Calculated properties

LaSnP2 in P4/nmm by DFT-PBE => average volume per atom 26 A^3/atom
KPb2AcO6 in Pmn21 by DFT-r2SCAN => average volume per atom 15 A^3/atom
Mn4Mo3O13 in P-43m by r2SCAN+U => average volume per atom 32 A^3/atom
Cs3NbPb2Sn3 in Cmcm by DFT-PBE => average volume per atom 44 A^3/atom
KCuCrSe3 in Cmcm by DFT-PBE => average volume per atom 23 A^3/atom
A-site ordered spinel LiGaCr4O8 by r2SCAN+U => average volume per atom 10 A^3/atom
K2S in P63/mmc by HSEsol => average volume per atom 28 A^3/atom; vs lab value: K2S (Fm-3m): volume 33.65 Å³/atom (diffraction)
MnCoIr2Si2 in P21/m by DFT-r2SCAN => average volume per atom 13 A^3/atom
PtBrCl in P21 by r2SCAN+D4 => average volume per atom 24 A^3/atom
Ti3MoC2Se2 in P63mc, without spin polarization by DFT-PBE => average volume per atom 14 A^3/atom
rubidium iron tetrafluoride in Pbcm by r2SCAN+rVV10 => average volume per atom 15 A^3/atom; vs lab value: volume 15.30 Å³/atom (diffraction)
CsLiHgSe2 in I-4m2 by r2SCAN+rVV10 => average volume per atom 28 A^3/atom
Y5Mg9Ga4 in Amm2 by DFT-r2SCAN => average volume per atom 23 A^3/atom
PtSnSe4 in C2/m, without spin polarization by r2SCAN+rVV10 => average volume per atom 24 A^3/atom
HfTaNbO7 in P1 by r2SCAN+rVV10 => average volume per atom 10 A^3/atom
Li10Ca3O5(BO3)2 in C2/m by DFT-r2SCAN => average volume per atom 10 A^3/atom
CsAuO2 in Cmcm by DFT-r2SCAN => average volume per atom 25 A^3/atom
zinc metaborate in P21212 by DFT-PBE => average volume per atom 13 A^3/atom
BeB2C2 in P63/mmc by DFT-r2SCAN => average volume per atom 8 A^3/atom
LiCaSbO4 in P2/m by DFT-r2SCAN => average volume per atom 12 A^3/atom
ordered In1.5Al0.5F3 in Immm by DFT-r2SCAN => average volume per atom 18 A^3/atom
BaAg2TiSe4 in Pma2 by DFT-r2SCAN => average volume per atom 30 A^3/atom
K4Mn3FeTe8 in C2 by DFT-r2SCAN => average volume per atom 33 A^3/atom
Ni3Ge in Fm-3m by DFT-r2SCAN => average volume per atom 11 A^3/atom